compound; symmetry; system; method; remark; result; observed
tetragonal Ba2CoSi2O7; P-42_1m, tetragonal; point defect Cu_{Co}, 1 in 4; DFT (r2SCAN); -; "lattice constant a 8.253 Å; lattice constant c 5.379 Å; doped-site bond distance d_avg, averaged over the 4 nearest neighbours 1.952 Å; change in average atomic volume -0.015 %"; -
rhombohedral La8AsTe4S3; R-3m, rhombohedral; -; DFT (r2SCAN); -; "lattice constant a 8.708 Å; lattice constant c 22.14 Å"; -
monoclinic PrScPt2Ge2; C2/m, monoclinic; -; DFT-PBEsol; -; "lattice constant a 7.535 Å; b 4.339 Å; lattice constant c 6.880 Å; ρ_calc 10.65 g/cc; average nearest-neighbour interatomic distance 2.680 Å; mean interatomic distance between praseodymium and its 14 nearest neighbouring atoms 3.244 Å"; -
tetragonal Ta4WMo5; P4/mmm, tetragonal; -; DFT (r2SCAN); -; "lattice constant a 3.203 Å; lattice constant c 16.05 Å"; -
wurtzite SiC; -; point defect Sn_{Si}, 1 in 24; DFT (r2SCAN); -; "lattice constant a 3.094 Å; lattice constant c 5.081 Å; doped-site bond distance d_avg, averaged over the 4 nearest neighbours 2.097 Å; change in average atomic volume 1.978 %"; -
trigonal Ti2Ta2AlC3; P3m1, trigonal; point defect O_{C} (site 4 of 6), 16.7% O; DFT (r2SCAN); -; "lattice constant a 3.093 Å; lattice constant c 24.04 Å; doped-site bond distance d_avg, averaged over the 6 nearest neighbours 2.359 Å; change in average atomic volume 0.600 %"; -
wolframite-type NiMoO4; -; point defect F_{O} (next to 1 Mo and 2 Ni), 1 in 16; DFT (r2SCAN); not the ground state; "lattice constant a 4.576 Å; b 5.640 Å; lattice constant c 4.923 Å; doped-site bond distance d_avg, averaged over the 3 nearest neighbours 2.076 Å; change in average atomic volume 0.966 %"; -
beta-InSe; P6_3/mmc, hexagonal; -; r2SCAN+rVV10; -; "lattice constant a 4.017 Å; lattice constant c 16.93 Å"; a = 4, c = 16.62 Å (powder, X-ray diffraction)